Computed values

* sodium hexachloroniobate (C2): r2SCAN+rVV10 volume 26.8 Å³/atom; vs measured: NaNbCl6 (P21/c): volume 26.04 Å³/atom (diffraction)
* Rb3ZrF7 (Fmm2), no spin: PBE0 volume 20.0 Å³/atom
* Li2WO4 (Fmm2): HSE06 volume 10.7 Å³/atom; vs measured: Li2WO4 (C2/c): volume 10.36 Å³/atom (diffraction)
* SmCd3 (Pm-3m): r2SCAN volume 24.6 Å³/atom
* vanadium(III) chloride (P-1): r2SCAN+U volume 24.7 Å³/atom; vs measured: VCl3 (R-3): volume 22.62 Å³/atom (diffraction)
* Ca2SnI6 (P-3m1): r2SCAN+rVV10 volume 40.4 Å³/atom
* TiTcO4 (P2/c): r2SCAN+U volume 10.6 Å³/atom
* Co2TeO6 (P4_2/mnm): r2SCAN+U volume 9.6 Å³/atom
* Li3TlHg2Te4 (R3m): r2SCAN volume 29.9 Å³/atom
* Fe5Co7Si8 (Pm): r2SCAN volume 10.6 Å³/atom
* CsK3Se2 (P-3m1): r2SCAN volume 41.1 Å³/atom
* LiMo2O4 (P2_1): r2SCAN+U volume 11.6 Å³/atom
* NiSnF6 (R-3): r2SCAN volume 12.9 Å³/atom; vs measured: volume 13.18 Å³/atom (diffraction)
* TiNbTe4 (P2/m): r2SCAN+rVV10 volume 27.2 Å³/atom
* MoAl4 (Cm): r2SCAN volume 15.8 Å³/atom
* lithium fluorosulfonate (P1): r2SCAN volume 16.7 Å³/atom; vs measured: LiSO3F (C2/m): volume 13.50 Å³/atom (diffraction)
* divanadium hydride (C2/m): PBE volume 9.6 Å³/atom
* Zr3ZnN (Cmcm): r2SCAN volume 17.1 Å³/atom
* LaBi2O4Cl (C2/c): PBE volume 19.8 Å³/atom
* BaAg3(PO4)2 (P-1): r2SCAN volume 13.7 Å³/atom
* zinc aluminum telluride (I-42m): r2SCAN volume 30.9 Å³/atom
* LuCuSi (P-6m2): r2SCAN volume 17.5 Å³/atom; vs measured: LuCuSi (P63/mmc): volume 17.33 Å³/atom (diffraction)
* Fe3Rh (Pm-3m): r2SCAN volume 12.5 Å³/atom
* Fe2Ni2ZnB4 (Immm): r2SCAN volume 8.6 Å³/atom